When the (10-10) face of merenskyite (palladium ditelluride) (d_slab = 7.0 Å) is calculated with r2SCAN+rVV10, the work function is 4.89 eV.
We ran LDA on the (110) face of LiNi2Sn (space group Fm-3m, #225) (d_slab = 4.2 Å) and found that its work function is 4.08 eV.
When the (010) surface of AgAl3 (space group R-3m) (4.3 Å film) is calculated with vdW-DF-C09, the work function is 4.25 eV.
We ran vdW-DF-cx on the (11-20) surface of NiPt (space group P-6m2) (6.8 Å film) and found that its work function is 4.87 eV.
When the (001) face of B1 hafnium nitride (d_slab = 11.4 Å) is calculated with PBE, the work function is 2.28 eV. Experiment gives HfN (Fm-3m) a work function of 3.7 eV.
We ran PBE on the (100) face of Co2NiSi6 (space group Immm, #71) (d_slab = 3.8 Å) and found that its work function is 4.69 eV.
We ran LDA on the (111) face of fluorite-type PtSn2 (d_slab = 15.1 Å) and found that its work function is 4.32 eV.
We ran revPBE+D3(BJ) on the (0001) face of Mg3Au (space group P63/mmc, #194) (d_slab = 8.5 Å) and found that its work function is 3.15 eV.
When a 2D sheet of iron selenide (space group P4/nmm, #129) (2 ML) is calculated with vdW-DF-C09 (remark: doubtful), the work function is 4.45 eV. In the lab, FeSe (P4/nmm) shows a work function of 5.05 eV (on the (001) face, by laser photoemission, on a cleaved crystal).
When the (11-20) face of ZrBeSi (space group P63/mmc, #194) (d_slab = 9.3 Å) is calculated with HSE06, the work function is 4.51 eV.
We ran PBEsol on the (001) surface of Pt2Mo-type VNi2 (space group Immm) (3.7 Å film) and found that its work function is 4.55 eV.
We ran PBE on the (110) face of MoGeSi (space group I4mm, #107) (d_slab = 11.4 Å) and found that its work function is 4.30 eV.